Calculated properties

Compound; Symmetry; System; Theory; Result; measured
Ag3Al2GaSe6; C2, #5; -; DFT-LDA; computed energy band gap 0.33 eV; -
Sr2Ge; Fm-3m, #225; -; DFT-LDA; formation energy from the elements -0.55 eV/atom; -
LiS; P-6m2; -; HSE06 hybrid DFT; computed min. direct gap 2.215 eV; -
RuGa2; Fddd; at 1.5 GPa; HSE06 hybrid DFT; "unit-cell edge length a 4.711 angstrom; b-axis lattice constant 8.138 angstrom; c 8.660 angstrom; mass density 9.624 g/cm³; mean distance to the closest neighbouring atom 2.549 angstrom; minimum first-shell distance around Ru 2.549 angstrom"; RuGa2 (orthorhombic TiSi2 type, Fddd): a = 8.19, c = 8.712 Å (ceramic, powder XRD, on the paper's own axes)